orthorhombic Sr₂Al₂O₅ (space group Ima2) was studied in r2SCAN, where its net moment equals 0.00 μB per atom.
tetragonal ZnGa₂S₄ (space group P-42m) was studied in r2SCAN+rVV10, where its energy of formation equals -0.88 eV per atom.
The point defect Pt_In in zincblende InP was studied in r2SCAN+rVV10, against HSE06's band edges, where its defect's donor level, below the conduction-band bottom equals 0.90 eV, its defect's acceptor level, above the valence-band top equals 0.89 eV and its defect's deepest level, from the nearer band edge equals 0.53 eV.
orthorhombic ThNiCu (space group Pmma) was studied in r2SCAN, where its bulk modulus equals 108 GPa.
Within r2SCAN, tetragonal La₂ThO₄Te (space group P4/mmm) is found to have a volume of 19.3 Å³ per atom.
hexagonal LuFe₆Sn₆ (space group P6/mmm) was studied in PBEsol, where its volume equals 16.4 Å³ per atom.
Within r2SCAN, the (2 1 0) tetragonal Ta₄W surface (space group I4/m) is found to have a surface energy of 2.83 J/m².
orthorhombic BaSrCaPd₃O₆ (space group Fmmm) (no spin) was studied in r2SCAN, where its density equals 6.28 g/cm³ and its cohesive energy equals 4.81 eV/atom.
the (1 3 -4) monoclinic SrCoRuO₅ surface (space group C2/c) was studied in r2SCAN (remark: perhaps lowered by a distortion), where its surface energy equals 1.06 J/m².
Within HSE06, tetragonal Li₃BN₂ (space group P4₂/mnm) is found to have a volume of 9.2 Å³ per atom. As measured, it has a volume of 9.45 Å³/atom (diffraction).
The (103) surface of La3PtSn (space group Pnma) was studied in r2SCAN+rVV10, where its work function equals 2.66 eV.
Cd2V2O7 (space group P-1) was studied in HSE06, where its calculated band gap equals 4.16 eV.